First-principles data

With r2SCAN, we obtain for Cu9In5 (space group P-6m2) a volume of 16 Å³ per atom. With r2SCAN+U, we obtain for BaLaV2O6 (space group I-4m2) a volume of 12 Å³ per atom. Calculations on Au2O3Se3S (space group P21/c) with r2SCAN+rVV10 yield a volume of 20 Å³ per atom. With r2SCAN, we obtain for SrLa$_3$SbSe$_4$ (space group #8) a volume of 35 Å³ per atom. With HSE06, we obtain for Ag$_2$SeO$_3$ (silver(I) selenite) (space group #14) a volume of 15 Å³ per atom. In the lab, it shows a volume of 14.53 Å³/atom (diffraction). With r2SCAN+rVV10, we obtain for TiCoZnSb2 (space group R3m) a volume of 19 Å³ per atom. Calculations on ScVAsSe$_2$ (space group #1) with r2SCAN+rVV10 yield a volume of 21 Å³ per atom. Calculations on Ge$_2$As$_2$Te$_5$ (space group #164) with r2SCAN+D4 yield a volume of 27 Å³ per atom. Calculations on Ru$_5$B$_2$ (space group #194) with r2SCAN yield a volume of 12 Å³ per atom. Calculations on Tl$_2$InTaS$_5$ (space group #2) with r2SCAN yield a volume of 28 Å³ per atom. With r2SCAN, we obtain for Cu$_2$TaO$_4$ (space group #2) a volume of 13 Å³ per atom. With r2SCANh, we obtain for LiMnO$_2$ (lithium manganese dioxide) (space group #88) a volume of 9 Å³ per atom. When LiMnO2 (Pmmn) is measured, the volume is 9.24 Å³/atom (diffraction). With PBEsol, we obtain for Mo7ReSi16 (space group P4/mmm) a volume of 13 Å³ per atom. Calculations on Mg$_{11}$V$_5$O$_{16}$ (space group #123) with r2SCAN+U yield a volume of 10 Å³ per atom. Calculations on Ti2AuZnSb3 (space group C2) with r2SCAN+rVV10 yield a volume of 20 Å³ per atom. Calculations on Nb$_4$Fe$_4$Ge$_3$Si$_4$ (space group #139) with r2SCAN yield a volume of 14 Å³ per atom. With r2SCAN+rVV10, we obtain for AgBiRuO4 (space group P-1) a volume of 13 Å³ per atom. With r2SCAN, we obtain for Ru3Si (space group P4/mmm) a volume of 13 Å³ per atom. With PBEsol, we obtain for ZrTiMn4 (space group F-43m) a volume of 13 Å³ per atom. With r2SCAN+rVV10, we obtain for TeO (space group P42/mnm) a volume of 25 Å³ per atom. Calculations on NaCoTaO$_4$ (space group #7) with r2SCAN+U yield a volume of 12 Å³ per atom. Calculations on BiTi$_2$O$_5$ (space group #12) with r2SCAN+U+rVV10 yield a volume of 14 Å³ per atom. With r2SCAN, we obtain for AlS (aluminium monosulfide) (space group #194) a volume of 23 Å³ per atom. Calculations on Li6ZnV3O3H6F23 (space group P3) with HSE06 yield a volume of 14 Å³ per atom. With r2SCAN, we obtain for Au$_7$Sn$_2$ (space group #15) (spin-restricted) a volume of 19 Å³ per atom. Calculations on Mn2RhO6 (space group P42/mnm) with r2SCAN yield a volume of 10 Å³ per atom. Calculations on MoNi$_3$As$_3$ (space group #62) with r2SCAN+rVV10 yield a volume of 14 Å³ per atom. With r2SCAN+rVV10, we obtain for V2OS3 (space group P21/m) a volume of 17 Å³ per atom. With r2SCAN, we obtain for NaAuHfO$_3$ (space group #12) a volume of 15 Å³ per atom. Calculations on Sc$_2$SiSe$_5$ (space group #2) with r2SCAN+rVV10 yield a volume of 24 Å³ per atom. Calculations on Sn$_3$NbTe$_5$ (space group #1) with r2SCAN+rVV10 yield a volume of 30 Å³ per atom. With r2SCAN, we obtain for FeRu$_2$B (space group #194) a volume of 12 Å³ per atom.